First-principles data

- Al1 B2 P3 (space group Cc, No. 9), hydrogen interstitial: r2SCAN meta-GGA binding energy of one added H atom -1.24 eV, volume that one added H atom takes up 7.9 Å³, change of the cell's net moment with one H atom added 1 μB
- SrCa₂Sn₂O₇ (strontium calcium tin oxide) (space group Cmc2₁, No. 36): r2SCAN+rVV10 energy of formation -2.67 eV per atom
- ScGa3Al2 (space group P4/mmm): r2SCAN meta-GGA net moment 0.00 μB per atom
- La2Sn2O7 (space group Fd-3m): HSE06 hybrid DFT computed least direct gap 4.48 eV [expt.: optical gap 3.93 eV (cubic, hydrothermal powder, 13 nm crystallites, from absorption edge, UV-vis diffuse reflectance)]
- HfTa4C5 (space group I4/m): r2SCAN meta-GGA bulk modulus 321 GPa
- In1 Sb2 Se1 (space group P1̄, No. 2): r2SCAN+rVV10 energy of formation -0.26 eV per atom
- titanium monotelluride (space group P6₃/mmc, No. 194): r2SCAN meta-GGA (remark: the magnetic order is undecided) net moment 0.00 μB per atom
- Li₃GdN₂ (lithium gadolinium nitride) (space group Ia3̄, No. 206), (111) slab: r2SCAN meta-GGA ionization potential 2.33 eV
- W₃IrC₂ (tungsten iridium carbide) (space group P6̄m2, No. 187): r2SCAN meta-GGA net moment 0.00 μB per atom
- HfGa₂₃Al₈Sb₃₂ (hafnium gallium aluminum antimonide) (space group Imm2, No. 44): r2SCAN+rVV10 (remark: the magnetic order is undecided) net moment 0.00 μB per atom
- Tl₂HfO₃ (thallium hafnium oxide) (space group Cmc2₁, No. 36): r2SCAN meta-GGA volume 19.0 Å³ per atom
- B1 Bi3 Ge5 O18 Te1 (space group P1, No. 1): r2SCANh computed least direct gap 4.80 eV, density 5.72 g/cm³
- Ca2 O4 Sr1 (space group P4/nmm, No. 129): HSE06 hybrid DFT computed band gap 4.50 eV
- intermetallic Fe₇Co₁₁ (space group Cmmm, No. 65): r2SCAN meta-GGA largest atomic moment 3.08 μB, magnetisation 2.35 T, size of the spin polarisation at Fermi level 44 %, lead of parallel spins over the best other order 89 meV per magnetic atom
- Sr₇Cu₁₆ZnO₂₄ (strontium copper zinc oxide) (space group Pm, No. 6): r2SCAN+U energy of formation -1.49 eV per atom
- O5 Si1 Sn1 Zn1 (space group Pnnm, No. 58): r2SCAN meta-GGA net moment 0.00 μB per atom
- As24 Be1 Mg11 Si12 (space group P1, No. 1): r2SCANh density 3.65 g/cm³, energy above competing phases 12 meV/atom
- YBiAl₂O₆ (yttrium bismuth aluminum oxide) (space group Pmn2₁, No. 31): HSE06 hybrid DFT computed band gap 4.15 eV
- two-layer pseudowollastonite (CaSiO3) (space group C2/c), ion: Cu, by: interstitial, directions: 1: r2SCAN (on a learned potential's structures, which DFT didn't relax again where its forces were small, with any size correction from that potential's own relaxations) migration barrier for interstitial Cu along the easiest path 0.73 eV
- antifluorite lithium oxide, gap: HSE06, wavelength: 589, thickness: 500: r2SCAN meta-GGA computed Kane energy of the transition across the least direct gap 7.04 eV
- RbHf₃ZrN₅ (rubidium hafnium zirconium nitride) (space group R3m, No. 160): r2SCAN meta-GGA computed band gap 0.00 eV
- LiSr₂IrO₆ (lithium strontium iridium oxide) (space group Cmc2₁, No. 36): r2SCAN meta-GGA volume 12.2 Å³ per atom
- Ba₂As (barium arsenide) (space group P3̄m1, No. 164), compare: mixture: RPBE against the same mixture relaxed again energy in RPBE above the mixture of its competing phases -11 meV per atom
- Cu2 Ge1 Hg1 S2 Se2 (space group C2, No. 5): r2SCAN meta-GGA volume 21.5 Å³ per atom
- Ta2MoO6 (space group P-31m): r2SCAN+U+rVV10 net moment 0.00 μB per atom
- Cu₂Ti₅O₁₁ (copper titanium oxide) (space group P1̄, No. 2), NM calculation: r2SCAN+U energy of formation -2.78 eV per atom
- Ti4Ge2N3 (space group R-3m): r2SCAN meta-GGA density 5.86 g/cm³, cohesive energy 5.89 eV/atom, states at Fermi level 0.438 per eV per atom
- vanadium(III) sulfide (space group P2₁/m, No. 11): r2SCAN meta-GGA bulk modulus 74 GPa
- natisite-type Na₂TiGeO₅: HSE06 hybrid DFT volume 12.7 Å³ per atom [expt.: volume 12.71 Å³/atom (diffraction)]
- ordered Cs₀.₅Rb₀.₅InSbTe (space group P1̄, No. 2): r2SCAN+rVV10 computed band gap 0.86 eV
- In3Zr6N4 (space group P-6m2): r2SCAN meta-GGA density 7.37 g/cm³, cohesive energy 5.98 eV/atom, states at Fermi level 0.518 per eV per atom
- Re3TcC2 (space group P-3m1): r2SCAN meta-GGA shear modulus 269 GPa, Young's modulus 662 GPa